DFT results

With GGA-PBEsol, we obtain for orthorhombic Lu₄CS₂ (space group Cmmm) a bulk modulus B of 92 GPa.
Calculations on TeSe7O18 (space group R3) with r²SCAN (remark: doubtful: it includes the strain energy of another functional's geometry) yield a mixing enthalpy with respect to R3̄ Te₄O₉ and R3̄ Se₄O₉ of -43.76 meV/atom.
Calculations on rhombohedral SrInGaSnO₆ (space group R3) (constrained to the SrAlInSnO₆ lattice) with GGA-PBEsol yield a lowest zone-centre optic mode frequency (negative when imaginary) of 129.6 cm-1, a ⟨ε∞⟩ of 4.488, a n∞ (orientational average) of 2.119 and a birefringence (ne − no) of -0.029.
Calculations on CaGeO (space group P4/nmm) with HISS yield a theoretical E_gap of 0.00 eV.
Calculations on triclinic Zn₅CdS₂Se₄ (space group P1) with r²SCAN yield a D_calc of 5.026 g/cm^3, an average nearest-neighbor distance of 2.392 Å, a length of lattice vector a of 6.910 Å, a lattice constant b of 6.912 Å, a c-axis length of 6.929 Å and an average Zn-site bond length (4 nearest neighbors) of 2.423 Å.
Calculations on monoclinic K₂HgSiS₃Se (space group Cm) with RS-DDH yield a theoretical E_gap of 2.44 eV.
Calculations on Sc2TiAlO (space group P4/mmm) with r2SCAN+D3(BJ) yield a density of states within about 0.2 eV of the Fermi energy of 0.685 states/eV per atom.
With BEEF-vdW, we obtain for tetragonal NbRhCoZn (space group I4̄m2) (at 20 GPa) (remark: without LO-TO splitting) a top zone-centre optical mode of 262 cm-1.
With r²SCAN, we obtain for tetragonal GeSiO₄ (space group I4₁md) (uniaxially strained by -2% along [110]) a length of lattice vector a of 6.049 Å, a c-axis length of 5.560 Å, a D_calc of 5.380 g/cm^3, an average nearest-neighbor distance of 1.784 Å, a shortest center-to-vertex distance in the O coordination polyhedron of 1.760 Å and a longest O bond length in the first coordination shell of 1.873 Å.
Calculations on rhombohedral LaCuO₃ (uniaxially strained by +2.4% along [112̄0]) with HSE (remark: doubtful: it relaxed to a cell whose proportions differ from the given one's by over 8%) yield a V/N of 11.8 Å^3/atom. Experimentally, unstrained LaCuO3 (R-3c) has a volume of 11.54 Å³/atom (diffraction).
Calculations on Zn6S2Te3Se (space group Cm) with GGA-PBEsol yield a V/N of 24.0 Å^3/atom.
With HSEsol, we obtain for tetragonal ZrScSb (space group P4/nmm) a V/N of 21.6 Å^3/atom.